DFT results

monoclinic BiCuSe3Sn (space group P21/m), neutral Sn vacancy (V_Sn), 24-atom supercell, referenced to the pure elements by GGA-PBEsol => defect formation enthalpy ΔHf 1.0 eV
wolframite-type MgMoO4 (space group P2/c), Si replacing Mg (Si_Mg), 1 of 4 replaced by HSE (remark: doubtful: two programs disagree under PBEsol) => calculated largest eigenvalue gap in the neighborhood of the Fermi level 1.924 eV, maximum site-projected spin moment 0.552 Bohr magnetons [experiment: MgMoO4 (C2/m): optical gap 4.97 eV (the energy at which the edge's Urbach tails converge, from 100 to 500 K, by optical absorption, on a single crystal)]
SnGe6Se5Te2 (space group Imm2) by MS-B86bl (remark: doubtful: it includes the strain energy of another functional's geometry) => ΔEf -0.1 eV/atom
hexagonal Ge3RuSr (space group P63/mmc) by r²SCAN => ΔEf -0.4 eV/atom
cubic InPdPtY (space group F-43m) by r²SCAN => ΔEf -1.0 eV/atom
monoclinic MnNi2Sc2 (space group C2/m), neutral Mn-on-Sc antisite defect (Mn_Sc), 30-atom simulation cell by GGA-PBEsol => electronic density of states near the Fermi level (within about 0.4 eV) 0.945 states/eV per atom, spin polarization near the Fermi level -3.58 %, cell spin magnetic moment 3.955 Bohr magnetons, maximum site-projected spin moment 3.706 Bohr magnetons
(110)-oriented monoclinic Ge3Si2Sn surface (space group C2/m), 7.9 Å layer with hydrogen surface passivation by r²SCAN => conduction band minimum below the vacuum level 3.5 eV
orthorhombic Ga2O4Zn (space group Imma), Al replacing Zn (Al_Zn), 1 of 4 replaced by r2SCAN-L (remark: doubtful: it includes the strain energy of another functional's geometry) => substitutional energy -2.5 eV
Au2CsK2, (100) film, approximately 10 Å thick, indexed in the unit cell of the ordered structure by N12 => calculated bandgap 0.0 eV
monoclinic AlAsGa5N5 (space group Cm), P replacing N (P_N) (site 3 of 5), 1 of 15 replaced by r²SCAN => substitutional energy 1.6 eV
trigonal Cs2H6MnNa (space group P-3m1), neutral H vacancy (V_H), 30-atom supercell, referenced to the pure elements by GGA-PBEsol => defect formation enthalpy ΔHf 0.9 eV
wurtzite-stannite Cu2HgS4Si by evGW0@r2SCAN => calculated largest eigenvalue gap in the neighborhood of the Fermi level 1.032 eV, calculated ε(lowest unoccupied) − ε(highest occupied) 1.032 eV
trigonal S (space group P3221) by HSE06+D3(BJ) => volume per atom 24 Å³/atom [experiment: S (Fddd): volume 25.32 Å³/atom (diffraction)]
orthorhombic Al13Co4 (space group Pnnm), Ga replacing Al (Ga_Al) (site 8 of 15), 1 of 78 replaced by r²SCAN => substitutional energy 0.4 eV
monoclinic FeKSSe (space group P2) by r²SCAN => lattice parameter a 5.538 angstrom, b 11.58 angstrom, c-axis lattice parameter 7.168 angstrom
orthorhombic BiCuPd14 (space group Amm2), neutral Cu-on-Pd antisite defect (Cu_Pd) (site 6 of 7), 32-atom simulation cell by r2SCAN+SOC => electronic density of states near the Fermi level (within about 0.4 eV) 1.212 states/eV per atom